DFT (PBE) gives bcc iron an elastic modulus C12 of 152.1 GPa, an elastic modulus C44 of 97.56 GPa and a largest on-site spin moment of 2.162 Bohr magnetons. In experiments on it, the C12 is 135 GPa (bcc), the C44 is 116.5 GPa (single crystal, 298 K, adiabatic) and the ordered moment is 2.2 μB (for Fe, polarized neutron diffraction). DFT (PBEsol) gives cobalt (Fm-3m) an elastic modulus C12 of 195.5 GPa, an elastic modulus C44 of 167.9 GPa and a largest on-site spin moment of 1.706 Bohr magnetons. In the lab, it shows a C12 of 160 GPa (298 K) and a C44 of 92 GPa (298 K). In the lab, Co (cubic close-packed (fcc), nanocrystalline, Fm-3m) shows an ordered moment of 1.8 μB (film, 21.6 nm, for Co, 300 K, SQUID magnetometry). DFT-LDA gives Ni (Fm-3m) an elastic modulus C12 of 208.3 GPa, an elastic modulus C44 of 159.0 GPa, a largest on-site spin moment of 0.634 Bohr magnetons, a ν_VRH of 0.305, a polycrystalline longitudinal elastic wave velocity v_l of 6.483 km s⁻¹ and a shear sound speed (polycrystalline) of 3.436 km s⁻¹. As measured, it has a C12 of 153 GPa (298 K), a C44 of 124 GPa (298 K), an ordered moment of 0.6 μB (for Ni, reduced to saturation at 0 K), a Poisson's ratio of 0.312 (293 K, unmagnetised, soft), a longitudinal speed of sound of 5630 m/s, or 5.63 km/s (from measured elastic properties) and a transverse speed of sound of 3 km/s (polycrystal, 295 K).